Computed values

Calculations on ordered Sc0.5Al0.5N (R-3m) (under biaxial strain of -2.4% in the (0001) plane, other dimensions fixed) with AM05 yield a theoretical minimum direct energy gap of 2.422 eV. Calculations on stishovite (SiO2) (P42/mnm) (at 4 GPa) with B3LYP yield a theoretical minimum direct energy gap of 8.063 eV. In the lab, SiO2 (P42/mnm) at ambient pressure shows an optical gap of 8.75 eV (single crystal, 290 K, optical absorption threshold). With GW (G₀W₀@PBE), we obtain for cubic BAs (at 4 GPa) a theoretical minimum direct energy gap of 4.157 eV. As measured, BAs (F-43m) at ambient pressure has a smallest direct gap of 4.12 eV (298 K, ellipsometry). With HSE06@PBE, we obtain for MgGeO3 (R-3c) a theoretical minimum direct energy gap of 4.354 eV. As measured, MgGeO3 (Pbca) has an optical gap of 5.68 eV (polycrystal, 295 K, diffuse reflectance). Calculations on 3C-SiC (F-43m) with GW (G₀W₀@LDA) yield a theoretical minimum direct energy gap of 5.679 eV. Experimentally, SiC (F-43m) has a smallest direct gap of 6.0 eV (3C, 298 K). Calculations on NaCl-type KI (at 2 GPa) with HSE06@PBE yield a theoretical minimum direct energy gap of 5.240 eV. In the lab, KI (Fm-3m) at ambient pressure shows a band gap of 6.17 eV. Calculations on Mg2ZnO3 (I4/mmm) (under biaxial strain of +2.25% in the (001) plane, other dimensions fixed) with HSE06@PBE yield a theoretical minimum direct energy gap of 4.693 eV. Calculations on AlBN2 (P3m1) (+2.4% biaxial strain in the (10-10) plane) with DFT-HSE06 yield a theoretical minimum direct energy gap of 5.962 eV.